Calculated properties

## (102)-oriented BaPd₂Zn₂ surface (I4/mmm)
r2SCAN results
surface energy σ: 0.84 J/m²

## (211̄)-oriented In₇GaO₁₂ surface (C2/c)
r2SCAN results
VBM depth below vacuum: 6.49 eV

## chalcopyrite MgSiN2 (I-42d)
r2SCAN results
E_f: -1.34 eV atom⁻¹

## (130)-oriented Fe₂NiB surface (I4̄)
r2SCAN results
surface energy σ: 2.50 J/m²

## InAl₂N₃ (Cmc2₁)
LDA results
calculated bandgap: 2.44 eV

## ScVSi (Immm)
r²SCAN+rVV10 results
atomic volume: 16.7 Å3/atom

## AgZn₂GaSe₄ (I4̄2m)
r²SCAN+rVV10 results
atomic volume: 23.5 Å3/atom

## (312̄)-oriented Cs₂₄Pr₇AlO₂₄ surface (Cm)
r2SCAN results
surface energy σ: 0.22 J/m²

## SrNiSi3 (I4mm)
r2SCAN results
K0: 97 GPa

## ZnAl₄As₄Se (R3m)
r²SCAN+rVV10 results
calculated min. direct gap: 2.15 eV

## BaSrBiSbO₆ (R3)
r²SCAN+rVV10 results
ρ_calc: 7.13 g cm⁻³
energy relative to competing phases: 17 meV/atom
cohesive energy (E_coh): 4.93 eV atom⁻¹

## (0001)-oriented Hg₂NiTeO₆ surface (R3̄)
r2SCAN results
VBM depth below vacuum: 6.02 eV

## Gd2Mo3O12 (P-421m)
r²SCAN+U results
K0: 62 GPa

## δ-molybdenum monocarbide, spin-unpolarized
r2SCAN results
E_f: 0.16 eV atom⁻¹
measured: MoC (phase not stated): formation enthalpy -28.5 kJ/mol (298.15 K)

## HfSnO4 (Cmmm)
r²SCAN+rVV10 results
E_f: -2.89 eV atom⁻¹

## (102)-oriented Ni₅B₃ surface (I4/mcm)
RPBE results
DFT-RPBE adsorption energy E_ads of Cl: -0.882 eV

## (130)-oriented CsNd₂CuSe₄ surface (Cmcm)
r2SCAN results
remark: 4f levels left out
VBM depth below vacuum: 4.28 eV

## Ga4SiC4 (P63mc)
r2SCAN results
shear modulus G: 121 GPa
Young's modulus E: 289 GPa

## (100)-oriented K₂CuCl₅ surface (Pnma)
r²SCAN+rVV10 results
remark: perhaps lowered by a distortion
surface energy σ: 0.25 J/m²

## HfTa5C6 (C2/m)
r2SCAN results
surface energy of the most stable facet and termination: 1.77 J/m²
WF of the most easily formed facet in its most stable termination: 3.43 eV

## Ni₄Al (P4/mmm)
r²SCAN+rVV10 results
ρ_calc: 8.06 g cm⁻³
energy relative to competing phases: 8 meV/atom
cohesive energy (E_coh): 5.00 eV atom⁻¹
D(EF): 0.69 per eV per atom

## CuMg7In8F40 (P-1)
r2SCAN results
atomic volume: 13.1 Å3/atom

## ScSCl (Pmmn)
HSE06 results
calculated min. direct gap: 3.07 eV

## MgHg₂Se₃ (Imm2), Cl interstitial
r²SCAN+rVV10 results
remark: may include the filling of a band, with the framework broken
interstitial chlorine binding energy: -0.13 eV

## PbCdTe₂ (R3̄m)
r²SCAN+rVV10 results
shear modulus G: 21 GPa
Young's modulus E: 56 GPa

## (100)-oriented Nd₃N₂SeBr surface (Pnma)
r²SCAN+D4 results
surface energy σ: 0.52 J/m²

## CuBS₂ (I4̄2d)
r2SCAN results
K0: 123 GPa

## Mo₂Cr (Cmcm)
r2SCAN results
shear modulus G: 118 GPa
Young's modulus E: 299 GPa

## CuBeGaSe₃ (Cm)
HSE06 results
atomic volume: 20.3 Å3/atom

## CaLa₇Y₂₄O₄₈ (R3̄)
HSE06 results
atomic volume: 15.6 Å3/atom

## Ca₃Ta₂O₈ (I4₁/a)
a hybrid's calculation of manganese's light (HSE06 ΔSCF on r²SCAN+U's structure, scaled to measurement) results
Mn²⁺ emission energy: 2.333 eV

## D-type erbium disilicate
r2SCAN results
shear modulus G: 71 GPa
Young's modulus E: 185 GPa
measured: Young's modulus 144 GPa (polycrystal, nanoindentation)